First-principles data

| Crystal | Symmetry | System | Theory | Remark | Result | measured |
|---|---|---|---|---|---|---|
| InGaO₃ | R32, rhombohedral | neutral Ga antisite on the In site (Ga_In), 40-atom host supercell, chemical potentials taken from the elemental phases | DFT (PBEsol) | - | E_f -0.69 eV | - |
| alpha-BeBr₂ | - | - | PBE+D3(BJ) | - | static dielectric constant 4.1 | - |
| ordered In₀.₇₅Ga₀.₂₅Se | Cm, monoclinic | 2D form, 2L | PBEsol+D3 | doubtful | EA 4.75 eV | - |
| GeCo | Pm3̄m, cubic | - | DFT-LDA | - | net spin moment 0.31 μ_B/atom | - |
| ordered MoSe₁.₅Te₀.₅ | P3m1, trigonal | - | hybrid DFT (HSE06) | - | calculated widest gap in the density of states around EF 1.120 eV; calculated occupied-unoccupied gap 1.120 eV | MoSe1.5Te0.5 (alloy, P63/mmc): optical gap 1.42 eV (1 layer, photoluminescence peak) |
| ordered Hf₀.₅Zr₀.₅C | P4/mmm, tetragonal | (110) face, slab thickness = 7.0 Å | DFT (r2SCAN) | - | E_vac − EF 3.80 eV | - |
| GaS | - | 2D form | HSEsol | - | ionisation energy 6.86 eV | - |
| MnS₂ | Pa3̄, cubic | neutral S vacancy (V_S), Mn-rich limit, 24-atom supercell | DFT (PBEsol) | - | E_f 2.41 eV | - |
| Ta₃CN₂ | Pmm2, orthorhombic | neutral Ta vacancy (V_Ta) (site 3 of 4), 24-atom host supercell, chemical potentials taken from the elemental phases | DFT (r2SCAN) | - | E_f 6.22 eV | - |
| BaLaAl₂Si₂ | P6/mmm, hexagonal | neutral Si vacancy (V_Si), 36 atoms/cell | DFT (PBEsol) | - | mean outward displacement of first-shell atoms from the defect site 0.123 Å; largest atomic shift in the host crystal 0.135 Å | - |
| Sr3SnHfTiO9 | Amm2 | - | DFT (r2SCAN) | doubtful: it includes the strain energy of another functional's geometry | heat of formation -3.24 eV atom⁻¹ | - |
| CdInGaO₄ | Imma, orthorhombic | neutral In vacancy (V_In), 28 atoms/cell | DFT (PBEsol) | - | total spin moment ms of the cell 3 μB; maximum local spin moment 0.427 μB | - |
| Ge | P4₃2₁2, tetragonal | (001) face, H-terminated 5.3 Å slab | DFT (PBE) | - | EA 3.35 eV | - |
| AuIn₂ | - | (110) thin film, t ≈ 9 Å, outermost Au atoms replaced with Cd | WC | - | average DOS within approximately ±0.2 eV of the Fermi level 0.444 states/eV per atom | - |
| Sb₂SSeTe | R3m, rhombohedral | neutral Se antisite on the S site (Se_S), 35 atoms/cell | SCAN | - | calculated widest gap in the density of states around EF 0.360 eV; calculated occupied-unoccupied gap 0.360 eV | - |
| MgGePb₂N₄ | I4̄, tetragonal | - | DFT-LDA | - | cell length a 5.128 Å; c 8.997 Å | - |
| MoPI | P6₃mc, hexagonal | 2D form, 2L | DFT-LDA | - | average DOS within approximately ±0.2 eV of the Fermi level 0.489 states/eV per atom | - |
| Ta₂WSi₆ | - | (001) thin film, ~13 Å thick ({0001} of the parent hexagonal lattice), outermost Ta replaced by V | DFT (PBE) | - | avg. NN distance rNN 2.521 Å; thickness between the outermost atoms 11.00 Å; dNN between a substituted site and the rest of the film 2.418 Å | - |
| CdZn₅S₆ | P3m1, trigonal | P atom occupying a S lattice site (P_S) (site 2 of 6), 1-in-18 replacement | PET-MAD-S 1.6 (machine-learned potential) | - | energy of substitution 2.13 eV | - |
| cubic GaN | - | (110) face, slab thickness = 6.4 Å | HSE06@PBE | - | calculated band gap Eg 2.82 eV | bulk GaN (cubic, F-43m): band gap 3.3 eV |
| ordered In₀.₅Ga₀.₅N | P3m1, trigonal | - | PBE0@PBE | - | calculated widest gap in the density of states around EF 1.968 eV; calculated occupied-unoccupied gap 1.968 eV | In0.5Ga0.5N (alloy, wurtzite, P63mc): band gap 1.75 eV (film, 295 K, optical absorption) |
| t-ZrO₂ | - | - | MACE-MPA-0+D3(BJ) (machine-learned potential) | - | heat of formation -3.56 eV atom⁻¹ | ZrO2 (monoclinic, P21/c): formation enthalpy -1100.6 kJ/mol (298 K) |
| RuPt | P6̄m2, hexagonal | - | PET-OMat-S (machine-learned potential) | - | V/N 14.7 Å³/atom | - |
| ThCr2Si2-type BaRu₂As₂ | I4/mmm, tetragonal | Ga atom occupying an As lattice site (Ga_As), 1-in-10 replacement | DFT (r2SCAN) | - | average DOS within approximately ±0.4 eV of the Fermi level 0.381 states/eV per atom | - |